{"compound": "Al3PtNi2", "space_group": "Cmmm", "method": "HSE", "formation energy [eV/atom]": -0.85}
{"compound": "zinc tin arsenide", "space_group": "Amm2", "measured": "ZnSnAs2 (I-42d): volume = 25.04 Å³/atom (diffraction)", "method": "r²SCAN", "volume [Å³/atom]": 25.4}
{"compound": "Pt2NiRu3", "space_group": "R3m", "method": "r2SCAN+rVV10", "density of states within about 0.2 eV of the Fermi level [states/eV per atom]": 1.150}
{"compound": "TiAlO3", "space_group": "Pnma", "method": "GGA-PBEsol", "density of states within about 0.4 eV of the Fermi level [states/eV per atom]": 0.431, "spin polarisation near the Fermi level [%]": 97.03, "largest spin moment on one atom [μB]": 0.906}
{"compound": "TiLa4AsTe2", "space_group": "P2/m", "method": "r2SCAN+rVV10", "volume [Å³/atom]": 32.6}
{"compound": "WMoRuIr5", "space_group": "Pmm2", "method": "r²SCAN", "density of states within about 0.2 eV of the Fermi level [states/eV per atom]": 0.602}
{"compound": "C16H28AgN2O2", "space_group": "C2/c", "method": "r2SCAN+D3(BJ)", "volume [Å³/atom]": 8.7}
{"compound": "Pb3CGe2", "space_group": "P-4m2", "method": "r2SCAN+D3(BJ)", "remark": "doubtful: it includes the strain energy of another functional's geometry", "formation energy [eV/atom]": 0.77}
{"compound": "GaFeU", "space_group": "P-62m", "method": "PBEsol+SOC", "density of states within about 0.2 eV of the Fermi level [states/eV per atom]": 1.707, "largest spin moment on one atom [μB]": 0.527, "largest orbital moment on one atom, in size [μB]": 0.466}
{"compound": "ZnCoTi6", "space_group": "I4/mmm", "method": "HSE03", "computed band gap [eV]": 0.00}
{"compound": "LaIn5Sr4", "space_group": "P4/mmm", "method": "GGA-PBEsol", "formation energy [eV/atom]": -0.47}
{"compound": "Ta4Ir5P5", "space_group": "I-4", "system": "at 4 GPa", "method": "HSE", "computed smallest direct gap [eV]": 1.811, "hole mass (harmonic mean over directions) [m_e]": 2.091}
{"compound": "Co6IrTa", "space_group": "P4/mmm", "method": "GGA-PBEsol", "lattice constant a [Å]": 3.563, "lattice constant c [Å]": 7.182, "density [g/cm³]": 13.23, "mean distance to the nearest neighbour [Å]": 2.502}
{"compound": "TiTaNbN3", "space_group": "P3m1", "system": "at 6 GPa", "method": "r²SCAN", "density of states within about 0.2 eV of the Fermi level [states/eV per atom]": 0.418}
{"compound": "potassium hexafluoroaluminate", "space_group": "Fm-3m", "system": "+1% biaxial strain in the (001) plane", "method": "HSE", "volume [Å³/atom]": 16.3}
{"compound": "Au3LiNa2C6", "space_group": "R32", "method": "BEEF-vdW", "computed smallest direct gap [eV]": 2.201}